Simulation summary

* Cs$_{2}$WO(O$_{2}$)F$_{4}$ in Cmc2$_{1}$: r2SCAN+rVV10 average volume per atom 18.8 Å³ per atom
* Hf$_{32}$C$_{31}$ in Pm$\bar{3}$m: r2SCAN average volume per atom 12.7 Å³ per atom
* Zn$_{2}$Ga$_{2}$S$_{5}$ in P1: r2SCAN average volume per atom 20.8 Å³ per atom
* TlReO$_{4}$ in Pbcn: r2SCAN+rVV10 average volume per atom 18.4 Å³ per atom [observed: TlReO4 (P21/c): volume 18.22 Å³/atom (diffraction)]
* AgMg$_{6}$GaS$_{8}$ in Cm: HSE06 average volume per atom 22.6 Å³ per atom
* Hf$_{4}$TeO$_{10}$ in P$\bar{1}$: r2SCAN average volume per atom 12.3 Å³ per atom
* Pb$_{16}$PdZr$_{3}$Ti$_{12}$O$_{48}$ in P4mm: r2SCANh average volume per atom 13.1 Å³ per atom
* MgMnTa$_{4}$O$_{12}$ in Cmmm: HSE06 average volume per atom 11.6 Å³ per atom
* MgBe$_{2}$N$_{2}$ in P$\bar{3}$m1: r2SCAN+rVV10 average volume per atom 7.5 Å³ per atom [observed: volume 7.70 Å³/atom (diffraction)]
* Ca$_{7}$CdO$_{8}$ in P4/mmm: r2SCAN average volume per atom 13.7 Å³ per atom
* LaY$_{4}$Pd$_{14}$ in P$\bar{1}$: r2SCAN average volume per atom 18.2 Å³ per atom
* Rb$_{2}$CuNbOTe$_{3}$ in P2$_{1}$/c: r2SCAN average volume per atom 33.8 Å³ per atom
* ZrTi$_{2}$N$_{3}$ in Immm: r2SCAN average volume per atom 10.4 Å³ per atom
* BaSrTa$_{2}$O$_{4}$N$_{2}$ in Cmc2$_{1}$: r2SCAN+rVV10 average volume per atom 14.0 Å³ per atom
* Sc$_{10}$RuRhPd$_{6}$CuHg in P4/nmm: r2SCAN average volume per atom 17.9 Å³ per atom
* Co$_{3}$Ge in Cmcm: r2SCAN average volume per atom 11.3 Å³ per atom